DFT results

monoclinic Ni2GeSi (P21/m, #11), (001) biaxial strain, ε = -1.2%; DFT-LDA; calculated E_g: 0.0 eV
rhombohedral ReSTe (R3m, #160); PBE+D3(BJ); cell volume per atom: 20 Å³/atom; vs experiment: ReSTe (F-43m): volume 21.11 Å³/atom (296 K, diffraction)
hexagonal Mn2RhCoGe2 (P-6m2, #187); AM05; magnetization M: 1.0 μ_B/atom
trigonal PbSi5C6 (P31m, #157); WC; orientationally averaged effective hole mass (harmonic average): 0.644 mₑ
AuCuO4 (Amm2), at 2 GPa; PBE+D3(BJ); unit-cell edge length a: 4.447 Å; c: 9.869 Å; mass density: 8.206 g/cm3; volumetric strain: -2.983 %
zinc-blende InSb (F-43m, #216), (111) biaxial strain, ε = +2%; GGA-PBE; strain-induced change in total energy: 6.812 meV/atom; average in-plane normal stress (+ tensile, − compressive): 1.464 GPa
3C-SiC (F-43m); r2SCAN+D4 (remark: doubtful: it includes the strain energy of another functional's geometry); total energy with respect to the R3m structure: -0.59 meV/atom
rhombohedral InGaAl2O6 (R3, #146), uniaxial [0001] strain of -1.6%; GGA-PBE; cell volume per atom: 10 Å³/atom
monoclinic MoPAs (Cm, #8), uniaxial [100] strain of +2.4%; GGA-PBE; cell volume per atom: 16 Å³/atom
calcite-type MgCO3; GGA-PBEsol; unit-cell edge length a: 4.650 Å; c: 14.93 Å; mass density: 3.004 g/cm3; ⟨d_NN⟩: 1.453 Å; vs experiment: a = 4.633, c = 15.016 Å (magnesite, synthetic), density 3.037 g/cm³ (298 K)
KScNb2O6 (P4/mmm); r²SCAN; heat of formation: -2.7 eV atom⁻¹
monoclinic YAl3O6 (C2/m, #12), -3.6% (001) biaxial strain, out-of-plane dimension fixed; HSE06@PBE; calculated minimum direct band gap: 6.947 eV
monoclinic Hf2Zr3Ti2N7 (C2/m, #12), uniaxial [001] strain of -2%; GGA-PBEsol; cell volume per atom: 11 Å³/atom
tetragonal Ge2HfZrO6 (P4/mmm, #123); SevenNet-0 (machine-learned potential); heat of formation: -2.1 eV atom⁻¹
C14 Laves phase HfCr2; GGA-PBEsol; heat of formation: -0.1 eV atom⁻¹
antiperovskite La3InN, (001) biaxial strain, ε = -1.2%; PET-MAD-S 1.6 (machine-learned potential); cell volume per atom: 26 Å³/atom; vs experiment: unstrained La3InN (Pm-3m): volume 26.96 Å³/atom (diffraction)
AgLiSb2Cl12 (R-3m), at 5 GPa; GGA-PBEsol; cell volume per atom: 27 Å³/atom
orthorhombic MnFeNi6 (Cmmm, #65), (001) biaxial strain, ε = -1.5%; MEAM (force field); strain-induced change in total energy: 3.808 meV/atom; average in-plane normal stress (+ tensile, − compressive): -3.682 GPa
rhombohedral MgSnO3 (R-3, #148), R-3 chemical order, 62% hetero-pairs; GGA-PBEsol; energy measured from that of the R-3 ordering with an unlike-pair fraction of 25%: 106.3 meV/atom
monoclinic Ga3AlAs2Bi2 (Pm, #6), (001) biaxial strain, ε = +1%; GGA-PBE; unit-cell edge length a: 7.526 Å; b-axis lattice constant: 4.344 Å; c: 7.479 Å; mass density: 5.797 g/cm3; ⟨d_NN⟩: 2.583 Å; distance from aluminum to the closest atom in its first coordination shell: 2.592 Å
rhombohedral W4SeS7 (R3m, #160), (0001) biaxial strain, ε = +0.5%; GFN1-xTB (tight binding); calculated E_g: 1.7 eV
trigonal SnSi5C6 (P3m1, #156), uniaxial [11-20] strain of -3%; GFN1-xTB (tight binding) (remark: doubtful); electron effective mass: 0.82 mₑ
tetragonal CuGaSeTe (P4/mmm, #123); r²SCAN; heat of formation: -0.2 eV atom⁻¹
monoclinic Na2CO3 (C2/m, #12), +1.5% (001) biaxial strain, out-of-plane dimension fixed; GGA-PBE; ⟨d_NN⟩: 1.702 Å; distance from oxygen to the closest atom in its first coordination shell: 1.303 Å; longest O–neighbour distance in the first coordination sphere: 1.304 Å
hexagonal Mo3WS8 (P-6m2, #187); GGA-PBE; electron effective mass: 0.59 mₑ
α-Bi2SeO5, (100) biaxial strain, ε = -3%; PET-OMat-S+D3(BJ) (machine-learned potential); cell volume per atom: 16 Å³/atom; vs experiment: unstrained Bi2SeO5 (Aem2): volume 15.91 Å³/atom (293 K, diffraction)
ReO3-type WO3, (110) biaxial strain, ε = -0.8%; HSEsol; calculated minimum direct band gap: 2.760 eV; vs experiment: unstrained WO3 (P21/c): smallest direct gap 3.5 eV (direct optical gap, photoelectrochemical)
WMo2S6, freestanding sheet, +0.8% in-plane biaxial strain; GFN1-xTB (tight binding); strain-induced change in total energy: 1.425 meV/atom; average in-plane stress σ_2D (+ tensile, − compressive): 0.912 N/m
tetragonal Ca2ZrTiO6 (I4/m, #87); HSE; calculated E_g: 4.4 eV
trigonal HfTiS4 (P-3m1, #164), +2% (0001) biaxial strain, out-of-plane dimension fixed; GW (G₀W₀@PBE); calculated minimum direct band gap: 1.310 eV
BiRuFe2O6 (R3); GGA-PBEsol (remark: not the ground state; doubtful: the run may have ended in a false, metastable or unconverged electronic or spin state); magnetization M: 0.7 μ_B/atom
TiWO5 (Pmn21), at 15 GPa; GGA-PBEsol; cell volume per atom: 12 Å³/atom